First-principles data

PBE run on NaHF2 (R-3m) finished: cell volume per atom = 12.5 Å³ per atom [experiment: volume = 11.98 Å³/atom (diffraction)]
WC run on NiPt (#166) finished: N(E) within ~0.2 eV of E_F = 1.540 states/eV per atom, mean Fermi velocity ⟨v_F⟩ = 3.202 10⁵ m/s, spin polarization around the Fermi energy = -65.02 %, maximum local spin moment = 0.794 μ_B [experiment: Ni0.5Pt0.5 (alloy, Fm-3m): ordered moment = 0.28 μB (for Ni, magnetic diffuse neutron scattering)]
MACE-MPA-0+D3(BJ) (machine-learned potential) run on ZnSnCd2O4 (#6) finished: ΔH_f = -1.27 eV per atom
MACE-MPA-0 (machine-learned potential) run on magnesium metagermanate (#155), (11-20)-plane biaxial strain: -0.8% finished: E_strain = 1.300 meV/atom, average in-plane normal stress (+ tensile, − compressive) = -2.646 GPa
r2SCANh run on Sc2GaAlO6 (R3) finished: calculated VBM–CBM gap = 5.90 eV
LDA run on 2H delafossite silver indium oxide (remark: doubtful) finished: hole eff. mass (directional harmonic avg.) = 1.666 m₀
PET-OMat-S (machine-learned potential) run on MoCaSr2O6 (#225), at p = 3 GPa finished: lowest q = 0 optical phonon frequency ν_opt (minus sign if imaginary) = -178.4 cm⁻¹
PET-MAD-S 1.6 (machine-learned potential) run on Ga2CO (#156), at p = 7.5 GPa finished: cell volume per atom = 11.8 Å³ per atom